Computed values

rutile GeO2 (P42/mnm), +0.8% uniaxial strain along [110] | PBEsol | mean atomic volume 9.5 A^3/atom [experiment: unstrained GeO2 (P42/mnm): volume = 9.21 Å³/atom (diffraction)]
orthorhombic O6 Pd1 Pt2 Sr1 (Cmmm), +1.5% isotropic strain within the (100) plane | SOGGA | mean atomic volume 12.3 A^3/atom
orthorhombic Ga1 In3 N3 Sb1 (Pmm2) | LDA | mean atomic volume 17.3 A^3/atom
cubic Bi1 In1 Ni1 (F4̄3m) | TM | mean atomic volume 21.1 A^3/atom
tetragonal Ca1 Sr2 (I4/mmm) | OFR2 | mean atomic volume 49.6 A^3/atom
monoclinic Mo2 S8 Ti1 Zr1 (Cm) | rVV10 | mean atomic volume 19.5 A^3/atom
trigonal Co2 La1 Sn2 Zr1 (P3̄m1) | HSE06 | mean atomic volume 20.8 A^3/atom
AgCuCdSnSeS3 (P1) | r2SCAN | mean atomic volume 23.6 A^3/atom